Computed values

According to PBE, IrPt3Ge2Si2 (space group Pm) (+1% biaxial strain in the (001) plane) has a density of states within about 0.2 eV of the Fermi level of 0.282 states/eV per atom, an energy relative to the unstrained cell of 2.552 meV/atom and a mean in-plane stress, positive in tension of 2.665 GPa.

At the PBE level, monoclinic ordered Ge0.75Si0.25O2 (space group C2/m, no. 12) shows a lattice constant a of 8.825 Å, a lattice constant b of 5.712 Å, a lattice constant c of 4.428 Å, a density of 5.565 g/cm³, a mean distance to the nearest neighbour of 1.842 Å and a β of the conventional cell of 90.22 °.

At the PBEsol level, orthorhombic Ge5Si (space group Imm2, no. 44) (-2% uniaxial strain along [100]) shows an energy relative to the unstrained cell of 3.821 meV/atom and a uniaxial stress, positive in tension of -2.752 GPa.

At the LDA level, tetragonal La2AuCoSb4 (space group P-4m2, no. 115) (-0.75% biaxial strain in the (001) plane) shows a volume of 23.9 Å³/atom.

According to GLLB-SC, tetragonal MgGa2GeN4 (space group I-4, no. 82) (+1.5% biaxial strain in the (110) plane) has a calculated band gap of 3.10 eV.

According to MACE-MPA-0 (machine-learned potential), hexagonal ordered W0.8Mo0.2N (space group P-6m2, no. 187) has a formation energy of -0.29 eV/atom.

According to PBEsol, tetrataenite (NiFe) has a volume of 10.8 Å³/atom. Experiment gives it a volume of 11.49 Å³/atom (diffraction).

According to rev-vdW-DF2, ZnGeN2 (space group P-6m2) has a density of states within about 0.2 eV of the Fermi level of 0.398 states/eV per atom and a mean Fermi velocity of 3.316 10⁵ m/s.

At the LDA level, cubic Y4Bi3Sb (space group Pm-3m, no. 221) (+1.5% shear strain between [110] and [001]) shows an energy relative to the unstrained cell of -0.042 meV/atom and a shear stress of 0.116 GPa.

According to PET-OMat-S (machine-learned potential), orthorhombic MnGeO4 (space group Cmmm, no. 65) has a shear modulus (Hill average) of 65.36 GPa and a Young's modulus (Hill average) of 176.9 GPa.

At the SCAN level, tetragonal CaRhO2S (space group P4/mmm, no. 123) shows a density of states within about 0.2 eV of the Fermi level of 1.001 states/eV per atom.

At the optB88-vdW level, orthorhombic CoSnH3 (space group Cmcm, no. 63) (at 4 GPa) shows a density of states within about 0.2 eV of the Fermi level of 0.385 states/eV per atom.

At the PBEsol level, tetragonal RbAlH4 (space group I-4m2, no. 119) shows an elastic constant C33 of 14.95 GPa and an elastic constant C44 of 0.96 GPa.

According to r2SCAN, In3GaP4 (space group Cm) has a calculated smallest direct gap of 0.882 eV. Experimentally, In0.75Ga0.25P (P63mc) has a band gap of 1.6 eV (nanostructure, 10 K, photoluminescence assigned to band-to-band emission).

According to PBE, hexagonal In2GaAlO6 (space group P-6m2, no. 187) has an electron effective mass of 0.22 m_e.

At the PBE+U level, cubic K4CoNi3F12 (space group Im-3m, no. 229) shows a formation energy of -2.67 eV/atom.